We ran DFT-PBEsol on V_H (q = 0) (site 1 of 2) in monoclinic H₂Mg₂SiO₅ [Cm, monoclinic] (supercell of 40 atoms) (remark: doubtful: a label or description may not fit the structure that was computed) and found that its max. atomic spin moment ms is 0.573 Bohr magnetons.
We ran PET-OMAD-S (machine-learned potential) on tetragonal Si₂SnGe [P4̄m2, tetragonal] and found that its highest zone-center phonon frequency of the computed cell is 372.2 cm^-1 and its excess enthalpy over a mechanical mixture of F4̄3m SiGe and F4̄3m SiSn is 28.26 meV per atom.
We ran DFT-PBE on tetragonal Au₂NaK [P4/mmm, tetragonal] and found that its D(E) averaged from about 0.2 eV below to about 0.2 eV above EF is 0.150 states/eV per atom and its avg. Fermi velocity vF is 6.462 10⁵ m/s.
We ran DFT-PBEsol on HfTiSi2O8 [Imm2] and found that its mean Hf–neighbor distance (6 nearest neighbors) is 2.040 Å.
When monoclinic ZnMgGe₂O₆ [C2/c, monoclinic] is calculated with MACE-MPA-0 (machine-learned potential), the transverse sound velocity vt of the polycrystalline aggregate is 2.967 km s⁻¹ and the Debye temperature from elastic wave velocities is 427.6 K.
We ran DFT (r2SCAN) on vacancy-ordered double perovskite cesium chlorostannate [Fm3̄m, cubic] and found that its bulk modulus K is 12 GPa.
We ran DFT-PBE on V_Sc (q = 0) (site 2 of 5) in trigonal ZrSc [P3m1, trigonal] (supercell of 40 atoms) and found that its D(E) averaged from about 0.4 eV below to about 0.4 eV above EF is 1.450 states/eV per atom.
When orthorhombic elemental magnesium (Mg) [Cmcm, orthorhombic] is calculated with DFT-PBE, the D(E) averaged from about 0.4 eV below to about 0.4 eV above EF is 0.412 states/eV per atom, the directionally averaged bare plasma frequency is 7.690 eV and the orientation-averaged ρλ product is 9.698 10⁻¹⁶ Ω m².
We ran HSE06@PBE on monoclinic AlGaInN₃ [P2₁, monoclinic] and found that its computed energy band gap is 3.0 eV.
We ran DFT-PBE on a neutral B interstitial in B2AsSb [R3m] (28-atom cell, from the pure elements) and found that its defect formation energy is 3.4 eV.
We ran SevenNet-0 (machine-learned potential) on rhombohedral BiSb₃Sn₄O₁₄ [R3̄m, rhombohedral] and found that its mean atomic volume is 14 Å³ per atom.
We ran MACE-MPA-0 (machine-learned potential) on tetragonal Mo₂WCrO₁₂ [P4, tetragonal] and found that its mean atomic volume is 14 Å³ per atom.
When a trigonal In₃P₂As(112̄0) slab [P3m1, trigonal] (4.2 Å thick film) is calculated with hybrid DFT (HSE06), the computed minimum vertical band gap is 2.516 eV.
We ran PBEsol+D3(BJ) on a tetragonal CaLi₂Si(110) slab [P4/mmm, tetragonal] (5.0 Å thick film) (remark: doubtful) and found that its D(E) averaged from about 0.2 eV below to about 0.2 eV above EF is 0.590 states/eV per atom.
We ran DFT-PBEsol on the (001) surface of LaAsO3 [P21/m] (6.1 Å film) and found that its CBM depth below vacuum is 2.0 eV.
We ran rSCAN on C_B in cubic perovskite Rh₃ScB (x_C = 25%) and found that its D(E) averaged from about 0.4 eV below to about 0.4 eV above EF is 0.491 states/eV per atom.
We ran DFT-PBEsol on the (11-20) surface of Y4AgHg2In [R-3m] (10.3 Å film) and found that its D(E) averaged from about 0.2 eV below to about 0.2 eV above EF is 1.157 states/eV per atom.
In experiments on SiO2 (amorphous), the ionisation energy is 9.4 eV. We ran revPBE on a (001) slab of stishovite (silicon(IV) oxide) [P4₂/mnm, tetragonal] (6.7 Å thick film) and found that its valence band maximum below the vacuum level is 6.8 eV.
We ran PET-MAD-S 1.6 (machine-learned potential) on Ga2NAs [P3m1] and found that its mean atomic volume is 17 Å³ per atom.
We ran vdW-DF-cx on a neutral Mo vacancy in WMoS2Se2 [P-6m2] (24-atom cell) (remark: doubtful: the moment doesn't fit the electron count, so bands are partly filled on this k-mesh) and found that its total magnetization of the cell is 1.638 Bohr magnetons and its max. atomic spin moment ms is 0.237 Bohr magnetons.
When a t-hafnium(IV) oxide(100) slab (5.4 Å thick film) is calculated with DFT (r2SCAN), the valence band maximum below the vacuum level is 5.0 eV.
When an atomically thin sheet of tetragonal CdTeMoO₆ [P4̄2₁m, tetragonal] (1L) is calculated with PBE+D3(BJ), the cleavage energy Ecl is 0.5 J/m2.
When a (101̄0) slab of hexagonal indium(II) telluride (InTe) [P6₃/mmc, hexagonal] (7.5 Å thick film) is calculated with DFT-PBE (remark: doubtful), the D(E) averaged from about 0.2 eV below to about 0.2 eV above EF is 0.463 states/eV per atom.
We ran DFT-PBEsol on monoclinic Zr₃HfO₈ [C2/m, monoclinic] and found that its calculated density is 6.347 g/cm3, its ⟨dNN⟩ is 2.089 Å, its unit-cell parameter a is 9.689 Å, its b is 6.467 Å, its cell parameter along the c axis is 4.845 Å and its angle between the a and c axes of the conventional cell is 90.05 deg.
We ran r²SCAN+rVV10 on an orthorhombic Al₄RuMo(100) slab [Cmmm, orthorhombic] (9.1 Å thick film) and found that its D(E) averaged from about 0.2 eV below to about 0.2 eV above EF is 0.816 states/eV per atom.
Experiment gives TlNi2Se2 (I4/mmm) a band gap of 0 eV (metallic, no gap). We ran r²SCAN+rVV10 on tetragonal TlNi₂Se₂ [I4/mmm, tetragonal] and found that its computed energy band gap is 0.0 eV.
Experiment gives ZnF2 (P42/mnm) a band gap of 7.0 eV. We ran HSE06@PBE on rutile zinc(II) fluoride and found that its computed energy band gap is 6.1 eV.
Measurements on WN (phase not stated) find a work function of 5 eV (capacitor top electrode material). We ran DFT-PBEsol on the (11-20) surface of δ-WN [P-6m2] (8.5 Å film) and found that its WF is 4.5 eV.
When V_Pt (q = 0) in rhombohedral PtMgO₂ [R3̄m, rhombohedral] (supercell of 28 atoms) is calculated with DFT-PBE, the D(E) averaged from about 0.4 eV below to about 0.4 eV above EF is 0.812 states/eV per atom.
We ran DFT-PBEsol on a slab model of the (110) surface of aluminium arsenide (AlAs) (thickness ≈ 14 Å, Sb substituted for the outermost As) and found that its computed minimum vertical band gap is 0.889 eV.
We ran PBE0@PBE on a NaCl-type rubidium bromide(110) slab (9.9 Å thick film) and found that its valence band maximum below the vacuum level is 6.8 eV.
We ran DFT (r2SCAN) on a delafossite CoPdO₂(112̄0) slab [R3̄m, rhombohedral] (4.2 Å thick film) and found that its D(E) averaged from about 0.2 eV below to about 0.2 eV above EF is 0.580 states/eV per atom.